{"compound": "C2 Ge1 Mo1", "space_group": "No. 156", "system": "on the lattice of MoSiC2", "method": "r²SCAN", "mean distance to the nearest neighbour [Å]": 1.924, "mean distance from the Ge site to its 4 nearest neighbours [Å]": 1.919}
{"compound": "Cd1 Rh2 Zn3", "space_group": "No. 65", "method": "RPA@r2SCAN", "formation energy [eV/atom]": -0.33}
{"compound": "Sr2Sn4Te5S", "space_group": "C2/m", "method": "r²SCAN", "remark": "doubtful: the cell and its end members may not have kept one structure", "energy of mixing from SrSn2Te3 and SrSn2S3 in the Immm structure [meV/atom]": 15.82}
{"compound": "Au1 Ga1 Hf1", "space_group": "No. 187", "method": "r²SCAN", "remark": "doubtful: the cell's symmetry or starting geometry may have kept it from a lower structure", "lattice constant a [Å]": 4.418, "lattice constant c [Å]": 6.318, "density [g/cm³]": 13.84, "mean distance to the nearest neighbour [Å]": 2.688}
{"compound": "Ni1 Ru2 Y3", "space_group": "No. 123", "method": "PBEsol", "remark": "doubtful", "density of states within about 0.2 eV of the Fermi level [states/eV per atom]": 0.428}
{"compound": "I8 K1 Rb3", "space_group": "No. 8", "method": "PBEsol", "mean distance from the K site to its 8 nearest neighbours [Å]": 3.679}
{"compound": "N1 Nb1 Ta1", "space_group": "No. 157", "method": "rSCAN", "remark": "doubtful: it includes the strain energy of another functional's geometry", "formation energy [eV/atom]": -1.07}
{"compound": "Hg2 S3 Se1 Zn2", "space_group": "No. 160", "method": "PBEsol", "elastic constant C33 [GPa]": 115.7, "elastic constant C44 [GPa]": 19.06, "Poisson's ratio (Hill average)": 0.350, "longitudinal speed of sound in a polycrystal [km/s]": 3.816, "transverse speed of sound in a polycrystal [km/s]": 1.835, "elastic Debye temperature [K]": 216.0}
{"compound": "Sr2SiO4", "space_group": "I4/mmm", "system": "on the lattice of Ca2SiO4", "method": "HSE06", "calculated band gap [eV]": 5.73}
{"compound": "Cu3 Pt1 Ta2", "space_group": "No. 166", "method": "HSE06", "lowest optical phonon at the zone centre (negative if imaginary) [cm⁻¹]": 60.13}
{"compound": "Ag1 Bi1 Ga2 Se2", "space_group": "No. 119", "method": "PET-MAD-S 1.6 (machine-learned potential)", "bulk modulus [GPa]": 48}
{"compound": "Co3 Ir3 Ni2 Si4", "space_group": "No. 121", "method": "WC", "calculated band gap [eV]": 0.00}
{"compound": "C1 N1", "space_group": "No. 58", "system": "-1% uniaxial strain along [010]", "method": "PBEsol", "energy relative to the unstrained cell [meV/atom]": 0.899, "uniaxial stress, positive in tension [GPa]": -4.765}
{"compound": "Bi1 Ga1 O3", "space_group": "No. 8", "method": "SevenNet-0 (machine-learned potential)", "volume [Å³/atom]": 13.7}
{"compound": "Al1 Ge1 Mg2 P1", "space_group": "No. 11", "method": "r²SCAN", "mean distance from the Mg site to its first shell of neighbours [Å]": 2.890}
{"compound": "LiO", "space_group": "P42/mnm", "system": "+1.6% uniaxial strain along [100]", "method": "PET-OMat-S (machine-learned potential)", "lowest optical phonon at the zone centre (negative if imaginary) [cm⁻¹]": 158.9}
{"compound": "Cd2 S2 Te1 Zn1", "space_group": "No. 156", "method": "r²SCAN", "lowest optical phonon at the zone centre (negative if imaginary) [cm⁻¹]": 31.61, "mean lattice thermal conductivity at 300 K [W/(m K)]": 3.109, "lattice thermal conductivity across the c axis at 300 K [W/(m K)]": 3.061, "lattice thermal conductivity along the c axis at 300 K [W/(m K)]": 3.204, "mean lattice thermal conductivity at 300 K with a single isotope of each element [W/(m K)]": 3.159}
{"compound": "Zn2GeO4", "space_group": "Cmc21", "expt.": "Zn2GeO4 (R-3): static permittivity 7.02 (polycrystal, infrared dispersion analysis)", "method": "PBEsol", "static dielectric constant": 28.5}
{"compound": "C5 Mo4 W1", "space_group": "No. 187", "method": "r²SCAN", "formation energy [eV/atom]": -0.22}
{"compound": "Ge1 Si3", "space_group": "No. 59", "system": "-1.5% biaxial strain in the (001) plane", "method": "r²SCAN", "energy relative to the unstrained cell [meV/atom]": 5.314, "mean in-plane stress, positive in tension [GPa]": -2.750}
{"compound": "Fe1 Ir1 Si8", "space_group": "No. 65", "method": "PBEsol", "density [g/cm³]": 5.295, "mean distance to the nearest neighbour [Å]": 2.307, "lattice constant a [Å]": 5.390, "lattice constant b [Å]": 10.28, "lattice constant c [Å]": 5.350, "mean distance from the Ir site to its 8 nearest neighbours [Å]": 2.422}
{"compound": "S1 Te1 W1", "space_group": "No. 160", "system": "at 1 GPa", "method": "LDA", "volume [Å³/atom]": 19.9}
{"compound": "CaAu2In2", "space_group": "I4/mmm", "method": "HSE06", "calculated band gap [eV]": 0.00}
{"compound": "ZrTa3B4", "space_group": "Pmm2", "method": "HSE06", "density of states within about 0.2 eV of the Fermi level [states/eV per atom]": 0.180}
{"compound": "Al3 As1 In1 P3", "space_group": "No. 156", "method": "MACE-MPA-0 (machine-learned potential)", "formation energy [eV/atom]": -0.47}
{"compound": "Zn1 Zr3", "space_group": "No. 59", "method": "SevenNet-l3i5 (machine-learned potential)", "remark": "without LO-TO splitting", "highest zone-center phonon [cm-1]": 174}
{"compound": "NaLuPo2", "space_group": "R-3m", "system": "+1.6% uniaxial strain along [11-20]", "method": "TASK", "calculated band gap [eV]": 2.24}
{"compound": "Na2 Sb1 Te4 Y1", "space_group": "No. 10", "method": "r2SCAN+D3(BJ)-ATM", "calculated band gap [eV]": 1.22}
{"compound": "TaNb", "space_group": "Cmmm", "method": "PET-OMAD-S (machine-learned potential)", "volume [Å³/atom]": 17.6}
{"compound": "Nb2CuAg3", "space_group": "P-6m2", "method": "PBEsol", "bulk modulus [GPa]": 165}
{"compound": "B1 Cu1 Hg1 S4 Zn1", "space_group": "No. 82", "method": "HSEsol", "elastic constant C33 [GPa]": 116.8, "elastic constant C44 [GPa]": 52.55, "highest zone-centre vibration of the computed cell [cm⁻¹]": 678.4, "Poisson's ratio (Hill average)": 0.309, "longitudinal speed of sound in a polycrystal [km/s]": 5.168, "transverse speed of sound in a polycrystal [km/s]": 2.715}
{"compound": "Ag1 Cu1 Sn1", "space_group": "No. 166", "method": "PBEsol", "elastic constant C33 [GPa]": 125.5, "elastic constant C44 [GPa]": 14.68, "Drude plasma energy (mean over directions) [eV]": 6.473, "Drude plasma energy (in the basal plane) [eV]": 7.199, "Drude plasma energy (along c) [eV]": 4.697, "resistivity times mean free path, ρλ (mean over directions) [10⁻¹⁶ Ω m²]": 12.42}